Simulation summary

[r2SCAN+D3(BJ)-ATM] monoclinic BaGeAs₂O₈ in C2/m, No. 12: volume per atom = 14 Å³/atom
[GFN1-xTB (tight binding)] rhombohedral AlInPAs in R3m, No. 160, (0001) biaxial strain, ε = +2%: total energy per atom referenced to zero strain = 6.801 meV per atom, average in-plane normal stress (+ tensile, − compressive) = 2.284 GPa
[DFT-HSE06] WPd2Ag in P4/mmm: electronic DOS in a window of about ±0.2 eV centered on the Fermi energy = 0.348 states/eV per atom, Fermi-surface average of v_F = 7.121 10⁵ m/s, shear modulus (VRH average) = 74.25 GPa, polycrystalline Young's modulus (Hill) = 195.4 GPa, elastic stiffness c11 = 342.7 GPa, elastic stiffness c12 = 84.98 GPa
[DFT-PBEsol] tetragonal magnesium zinc selenide Mg₂Zn₃Se₅ in I4̄m2, No. 119: formation enthalpy = -0.9 eV per atom
[DFT-r2SCAN] orthorhombic tungsten titanium nitride WTi₃N₄ in Cmm2, No. 35: formation enthalpy = -1.4 eV per atom
[DFT-PBEsol] monoclinic Rb₂H₂Se in C2/c, No. 15 (remark: without LO-TO splitting): highest phonon wavenumber at q = 0 (without LO–TO splitting) = 4013 cm⁻¹
[DFT-PBEsol] cubic intermetallic ZrNbVW in F4̄3m, No. 216: volume per atom = 17 Å³/atom
[DFT-PBEsol] monoclinic zinc hafnium titanium nitride Zn₃HfTi₂N₆ in C2/m, No. 12 (remark: doubtful): direction-averaged hole mass m_h (harmonic mean) = 0.329 m0
[r2SCANh] cubic barium thallium tantalum oxide Ba₂TlTaO₆ in Fm3̄m, No. 225, +0.8% [001] uniaxial strain: calculated band gap E_g = 3.8 eV
[DFT-HSE06] cubic zirconium ruthenium silicide ZrRu₂Si in Fm3̄m, No. 225, P = 6 GPa: calculated band gap E_g = 0.9 eV
[DFT-PBEsol] tetragonal beryllium zinc cadmium sulfide BeZn₂CdS₄ in P4̄2m, No. 111: mean electronic dielectric constant ε_∞ = 6.001, n_avg (long-wavelength limit, mean over directions) = 2.450, linear birefringence (e-ray index minus o-ray index) = -0.021
[DFT-r2SCAN] AlB3As4 in R3m, at 5 GPa: relative volume variation = -4.022 %
[PBEsol+DMFT] delta-Ni₂Al₃ in P3̄m1, No. 164: largest persistent d-electron local moment in the paramagnet = 0.026 μ_B, largest instantaneous d-shell magnetic moment = 0.939 μ_B, quasiparticle mass enhancement factor m*/m_b = 1.101
[HSE12s] Cu2MgSiS4 in Pc: calculated band gap E_g = 3.5 eV; vs measured: Cu2MgSiS4 (Pmn21): band gap 3.2 eV (powder, UV/Vis/NIR diffuse reflectance)
[DFT-HSE06] trigonal silver tin hydride Ag₂SnH₆ in P3̄m1, No. 164 (remark: doubtful: it relaxed to a cell whose proportions differ from the given one's by over 8%): calculated band gap E_g = 0.0 eV
[r2SCAN+rVV10] MgZn4S2Se3 in R3m: volume per atom = 22 Å³/atom